Simulation summary

Crystal & Space group & System & Functional & Remark & Result & lab value \\
\hline
TaNbMo3 & R3m & - & PBE+SOC & - & DOS near E_F (about ±0.2 eV) 0.543 states/eV per atom & - \\
NiAs-type AlAs & - & - & BLYP & - & V/N 20 Å3/atom & AlAs (F-43m): volume 22.67 Å³/atom (diffraction) \\
NaSbO3 & Pm-3m & - & MACE-MPA-0 (machine-learned potential) & - & V/N 12 Å3/atom & NaSbO3 (R-3): volume 12.92 Å³/atom (diffraction) \\
CrMoO6 & P4/mmm & lattice parameters set to WMoO6 values & DFT-PBE & - & DOS near E_F (about ±0.2 eV) 0.542 states/eV per atom; DOS spin polarization near E_F -38.38 %; maximum spin magnetic moment on a single atom 0.304 μ_B & - \\
alpha-cristobalite SiO2 & P43212 & at 7.5 GPa & DFT-PBEsol & doubtful & direction-averaged hole mass m_h (harmonic mean) 1.712 m0 & - \\
SnSe2 & - & 2D sheet & GLLB-SC & - & calculated bandgap 1.5 eV & - \\
Re2AgAl & P4/mmm & - & DFT-r2SCAN & - & V/N 15 Å3/atom & - \\
Sc3In3GaN7 & R3m & - & DFT-PBE & doubtful: it includes the strain energy of another functional's geometry & E_form -0.7 eV atom⁻¹ & - \\
CaGe6N8 & Imm2 & - & DFT-r2SCAN & doubtful & CBM effective mass 0.73 m0 & - \\
willemite-II Si3N4 & - & under uniaxial strain of +2% in the [111] direction, other dimensions fixed & DFT-PBEsol & without LO-TO splitting & highest-frequency Γ mode without LO–TO splitting 901 1/cm & unstrained Si3N4 (beta, P63/m): highest zone-centre phonon 1045 cm⁻¹ (ceramic, 300 K, micro-Raman) \\
FeNiMn4O8 & P1 & - & DFT-r2SCAN & - & net spin moment 0.7 μB/atom & - \\
Mg2CdZn5O8 & R3m & under biaxial strain of +1.5% in the (0001) plane, other dimensions fixed & DFT-PBEsol & - & calculated minimum direct band gap 0.312 eV & - \\
CdFeOS & R3m & - & DFT-PBE & doubtful: the average over energy may be far from the value at the Fermi level itself, and can even change the other way & DOS near E_F (about ±0.2 eV) 0.673 states/eV per atom & - \\
PtNiSi & F-43m & - & DFT-PBE & - & wavenumber of the lowest-lying optical phonon at the Brillouin zone centre (negative if imaginary) 182.1 1/cm & - \\
β-Ti3Au & Pm-3n & - & WC & - & V/N 16 Å3/atom & volume 16.54 Å³/atom (diffraction) \\
Ga2AlN3 & P63mc & applied [0001]–[11-20] shear of +3.38% & DFT-PBEsol & - & mean nearest-neighbor separation 1.915 Å; d_min(Al–first shell) 1.897 Å; maximum distance from Al to its first-shell neighbors 1.919 Å & - \\